formula & space group & case & theory & remark & result \\
\hline
LiY(CO3)2 & I-42d & - & PBEsol ΔSCF, scaled to measurement & - & predicted lowest Ce³⁺ 4f → 5d excitation energy 4.13 eV \\
Cs3Ag3Bi2 & R-3m & (0001) slab & RPBE & relaxed again to a volume 14% larger than its try's & H adsorption energy (RPBE) 1.008 eV; CO adsorption energy (RPBE) -0.13 eV; DFT-RPBE adsorption energy of atomic hydrogen minus that of CO 1.14 eV \\
Ta4NiB & P4/mcc & (102) surface, no spin & DFT-r2SCAN & perhaps lowered by a distortion & surface energy per unit area 3.12 J m-2 \\
Sc2OsSn & P4/mmm & - & r²SCAN+rVV10 & - & volumetric mass density 8.42 g/cc; cohesive energy of the solid 5.67 eV/atom; N(EF) 0.23 per eV per atom \\
InAsTe3 & R3m & (0001) slab & r²SCAN+rVV10 & - & surface energy per unit area 0.18 J m-2 \\
Y5AsS4 & Immm & - & DFT-r2SCAN & - & magnetic moment per atom 0.00 μB per atom \\
Ba4InI3 & Pm-3m & (310) slab & r²SCAN+rVV10 & - & surface energy per unit area 0.46 J m-2 \\
Hg8Zn3TiTe12 & P1 & (01-1) slab & r²SCAN+rVV10 & - & surface energy per unit area 0.37 J m-2 \\